crystal	symmetry	case	theory	remark	result	experiment
RhPt2Al2	Cmmm	-	PET-OMat-S (machine-learned potential)	-	bulk elastic modulus 178 GPa	-
hexagonal NbMo<sub>2</sub>Co<sub>3</sub>	P-6m2	-	MACE-MPA-0 (machine-learned potential)	-	heat of formation 0.25 eV/atom	-
Sr4CaCdN2Bi2	P4/mmm	2 + 2 superlattice	PET-MAD-S 1.6 (machine-learned potential)	-	heat of formation -0.95 eV/atom	-
cubic MgY<sub>3</sub>C	Pm-3m	-	BLYP	-	computed VBM–CBM gap 0.00 eV	-
SnPbBiSbO4Cl2	Amm2	1 + 1 superlattice	DFT-r2SCAN	-	computed VBM–CBM gap 2.43 eV	-
Sc4Mn4Si3Ge	Pm	-	DFT-HSE06	doubtful: it includes the strain energy of another functional's geometry	heat of formation -0.61 eV/atom	-
rhombohedral CsRb<sub>2</sub>Au<sub>3</sub>As<sub>2</sub>	R-3m	-	OFR2	doubtful: it includes the strain energy of another functional's geometry	heat of formation -0.52 eV/atom	-
V2Ru3Ir3	R-3m	2 + 2 superlattice	DFT-r2SCAN	-	volume per atom 13.6 Å³/atom	-
orthorhombic ScInN<sub>2</sub>	Pmn2<sub>1</sub>	2/2 SL	DFT-PBEsol	-	effective mass of electrons 0.34 mₑ	-
monoclinic BaSr<sub>3</sub>In<sub>4</sub>As<sub>2</sub>P<sub>2</sub>	Cm	2/2 SL	DFT-HSE06	-	volume per atom 31.1 Å³/atom	-
orthorhombic CaIrPtSiGe	Pmm2	1/1 SL	rMS-RPBEl	-	computed VBM–CBM gap 0.00 eV	-
cubic Laves phase ZrV<sub>2</sub>	-	-	vdW-DF2	-	D(E) averaged from about 0.4 eV below to about 0.4 eV above E<sub>F</sub> 2.122 states/eV per atom; G<sub>VRH</sub> 8.33 GPa; E<sub>Hill</sub> 24.47 GPa; single-crystal elastic constant C11 142.2 GPa; single-crystal elastic constant C12 122.7 GPa; single-crystal elastic constant C44 7.51 GPa	Young's modulus 54.5 GPa (resonant ultrasound spectroscopy)
monoclinic CuNiZn<sub>2</sub>Ge	P2/m	1/1 SL	DFT-r2SCAN	-	ρ 7.791 g cm⁻³; avg. NN distance r<sub>NN</sub> 2.425 Å; unit-cell edge length a 5.048 Å; lattice constant b 3.990 Å; lattice parameter c 6.893 Å; conventional unit cell angle β 90.22 deg	-
tetragonal Ba<sub>2</sub>Pt<sub>2</sub>InSnGe<sub>4</sub>	P4mm	1/1 SL	DFT-r2SCAN	-	volume per atom 23.5 Å³/atom	-
tetragonal ZrTaV<sub>2</sub>GeSi	P4mm	1/1 SL	DFT (LDA)	-	D(E) averaged from about 0.4 eV below to about 0.4 eV above E<sub>F</sub> 0.509 states/eV per atom	-
rhombohedral Mo<sub>2</sub>Ni<sub>3</sub>Pt<sub>3</sub>	R-3m	1/1 SL	DFT-PBEsol	-	bulk elastic modulus 262 GPa	-